[r2SCAN+rVV10] AgLiH2 (P4_2/mcm): volume = 12.0 Å³ per atom
[HSE06] SiHF3 (Pnma): calculated energy band gap = 10.11 eV
[r2SCAN+rVV10] In2Na2GeS6 (Fdd2): ΔHf = -0.90 eV atom⁻¹
[r2SCAN+rVV10] PbCl2-type BaCl2: mass density = 3.99 g/cm3, energy relative to competing phases = -2892 meV/atom, cohesive energy = 4.65 eV atom⁻¹ [lab value: density 3917 kg/m³, cohesive energy 4.416 eV per atom (experimental atomization energy per formula unit)]
[r2SCAN] BeCoB (Pnma): calculated energy band gap = 0.00 eV
[r2SCAN] Al4Zr2C5 (R-3m): mass density = 4.40 g/cm3, energy relative to competing phases = 28 meV/atom, cohesive energy = 6.31 eV atom⁻¹, DOS at the Fermi level = 0.17 per eV per atom
[r2SCAN0] SiO2 (I4/mcm): volume = 12.7 Å³ per atom [lab value: SiO2 (P3221): volume 12.56 Å³/atom (diffraction)]
[r2SCANh] Cu2CaS2 (P-3m1): volume = 17.2 Å³ per atom
[r2SCAN+rVV10] RhFeMnCl6 (Pnn2): mass density = 3.80 g/cm3, cohesive energy = 3.59 eV atom⁻¹
[r2SCAN+U] UO3 (Pm-3m): incompressibility = 163 GPa
[r2SCAN] BaGe2 (P6_3mc): magnetic moment per atom = 0.00 μB/atom
[r2SCAN] RuCrBaH6 (Cc): site magnetic moment (max.) = 2.76 μB, magnetisation μ0M = 0.00 T, magnetic energy difference ΔE = E_other − EFM (lowest-energy other order) = -36 meV per magnetic atom